Simulation summary

Q: What does PET-MAD-S 1.6 (machine-learned potential) give for tetragonal Zr-Ti-Zn compound Zr2TiZn in P42/mmc, No. 131?
A: The volume is 19 Å³ per atom.

Task: estimate the MS-B86bl result for TiTaCo2Ge2 in P4mm.
Answer: volume 14 Å³ per atom

Q: What does MACE-MPA-0 (machine-learned potential) give for tetragonal TaB2 (tantalum diboride) in I41/amd, No. 141?
A: The volume is 9 Å³ per atom.
As measured, TaB2 (P6/mmm) has a volume of 8.93 Å³/atom (diffraction).

Task: estimate the r2SCAN result for hexagonal molybdenum phosphide (biaxially strained by -2% in the (11-20) plane).
Answer: volume 14 Å³ per atom
Experimentally, unstrained MoP (P-6m2) has a volume of 14.35 Å³/atom (diffraction).

Task: estimate the MACE-MPA-0 (machine-learned potential) result for RuPdZnGa in F-43m.
Answer: volume 14 Å³ per atom

Q: What does PET-OMat-S (machine-learned potential) give for cubic La-Ca-Au-Ag compound LaCaAuAg in F-43m, No. 216?
A: The volume is 26 Å³ per atom.

Task: estimate the r2SCAN result for Rb2CAs2 in C2/m.
Answer: volume 35 Å³ per atom

Q: What does AM05+U give for monoclinic Cu2Ga2Se3S in C2, No. 5 (external pressure of 4 GPa)?
A: The volume is 20 Å³ per atom.

Task: estimate the PBEsol result for BaSiF6 in R-3m.
Answer: volume 13 Å³ per atom
In experiments on it, the volume is 13.08 Å³/atom (diffraction).

Q: What does HSE06+D3(BJ) give for Ti2Mo2S5Se3 in P3m1?
A: The volume is 18 Å³ per atom.

Task: estimate the revTPSS result for orthorhombic Al4AsSb3 in Amm2, No. 38 (external pressure of 1 GPa).
Answer: volume 27 Å³ per atom

Q: What does r2SCAN give for trigonal Mg3Hg3Se5Te in P3m1, No. 156?
A: The volume is 29 Å³ per atom.

Q: What does optPBE-vdW give for Sr3Sc2O7 in I4/mmm?
A: The volume is 15 Å³ per atom.

Task: estimate the r²SCAN+rVV10 result for rhombohedral zirconium nitride (Zr3N2) in R3m, No. 160.
Answer: volume 15 Å³ per atom

Task: estimate the HSE06 result for monoclinic CaSF in C2/m, No. 12.
Answer: volume 18 Å³ per atom

Q: What does PBEsol+SOC give for cubic ruthenium palladium silicide (RuPdSi2) in Fm-3m, No. 225?
A: The volume is 13 Å³ per atom.

Q: What does AM05 give for tetragonal Rb2CdGeS4 in I-4, No. 82?
A: The volume is 29 Å³ per atom.

Q: What does Stillinger-Weber (force field) give for rhombohedral Hg5STe4 in R3m, No. 160?
A: The volume is 32 Å³ per atom.

Q: What does SevenNet-l3i5 (machine-learned potential) give for scheelite-type lanthanum arsenate?
A: The volume is 14 Å³ per atom.

Task: estimate the PBEsol result for monoclinic tin silicide (SnSi3) in Cm, No. 8.
Answer: volume 23 Å³ per atom

Task: estimate the PBEsol result for Ba4ZnCd in Cmmm (-3% biaxial strain in the (001) plane).
Answer: volume 40 Å³ per atom

Q: What does r2SCAN give for tetragonal Mg-Co-Ga compound Mg3Co2Ga in P4/mmm, No. 123 (remark: doubtful: it relaxed to a cell whose proportions differ from the given one's by over 8%)?
A: The volume is 16 Å³ per atom.

Task: estimate the LDA result for rhombohedral Ga5Al2As4Sb3 in R3m, No. 160.
Answer: volume 25 Å³ per atom

Q: What does r2SCAN give for cubic Ba2InSbO6 in Fm-3m, No. 225?
A: The volume is 14 Å³ per atom.

Task: estimate the r2SCAN result for rhombohedral barium scandium selenide (BaScSe2) in R-3m, No. 166.
Answer: volume 27 Å³ per atom

Task: estimate the rSCAN result for hexagonal iridium carbide (IrC) in P63/mmc, No. 194.
Answer: volume 10 Å³ per atom

Q: What does HISS give for tetragonal Ti-Co-Al compound TiCoAl5 in P4/mmm, No. 123?
A: The volume is 15 Å³ per atom.

Task: estimate the PET-OMAD-S (machine-learned potential) result for rhombohedral scandium indium gallium nitride (ScInGa2N4) in R-3m, No. 166 (biaxially strained by -1.2% in the (0001) plane).
Answer: volume 10 Å³ per atom

Task: estimate the HISS result for hexagonal niobium nitride (Nb3N) in P-6m2, No. 187.
Answer: volume 15 Å³ per atom

Q: What does MS-PBEl give for Sr2MgAlIn2 in Cm?
A: The volume is 30 Å³ per atom.

Q: What does PBEsol give for orthorhombic tantalum titanium silicide (TaTiSi4) in F222, No. 22?
A: The volume is 14 Å³ per atom.

Q: What does r2SCAN give for Co2PtNi2 in C2/m?
A: The volume is 12 Å³ per atom.